Formula	Symmetry	Case	Functional	Remark	ω_max(Γ) [cm-1]	observed
TaMn4Rh	F-43m, No. 216	-	DFT (r2SCAN)	without LO-TO splitting	317	-
Ti4AlC2Se	P-6m2, No. 187	-	DFT-PBEsol	without LO-TO splitting	636	-
Sc2RuPt	P4/mmm, No. 123	+3% biaxial strain in the (100) plane, other dimensions held	DFT (r2SCAN)	without LO-TO splitting	303	-
Ir4RhAl5	P4/m, No. 83	-	PET-OMAD-S (machine-learned potential)	without LO-TO splitting	383	-
GeSi6C	P3m1	+1% biaxial strain in the (0001) plane	GFN1-xTB (tight binding)	without LO-TO splitting	508	-
CsLiMnTe2	I-4m2, No. 119	+0.8% biaxial strain in the (001) plane	DFT (r2SCAN)	not the ground state; without LO-TO splitting	307	-
rhombohedral graphite (C)	R-3m	+1% uniaxial strain along [11-20]	r²SCAN+rVV10	without LO-TO splitting	1576	unstrained C (diamond, Fd-3m): highest zone-centre phonon 1331 cm⁻¹ (Raman)
H5NBr2	Imm2, No. 44	at 6 GPa	vdW-DF3-opt2	without LO-TO splitting	3175	-
TaRu2Al	Fm-3m	on the lattice of TaCo2Al	BLYP	without LO-TO splitting	332	-
GeO2	Ibam, No. 72	-	DFT-PBEsol	without LO-TO splitting	1008	GeO2 (rutile-type, P42/mnm): highest zone-centre phonon 873 cm⁻¹ (300 K, micro-Raman spectroscopy)
Zr3AuN	Pm-3m, No. 221	-	DFT-PBEsol	without LO-TO splitting	594	-
cubic BAs	F-43m	at 12 GPa	AM05	without LO-TO splitting	747	BAs (zinc blende, F-43m) at ambient pressure: highest zone-centre phonon 698 cm⁻¹ (single crystal, 294 K, Raman spectroscopy)
CdZn4SeTe4	R3m, No. 160	-2.4% biaxial strain in the (10-10) plane	DFT (r2SCAN)	without LO-TO splitting	229	-
YScO3	P21/m	-	DFT-PBEsol	without LO-TO splitting	617	-
α-Ti	-	+1% uniaxial strain along [11-20]	GFN1-xTB (tight binding)	without LO-TO splitting	306	-
Hf2TaNbC4	Cmmm, No. 65	-	PET-OMat-S (machine-learned potential)	without LO-TO splitting	714	-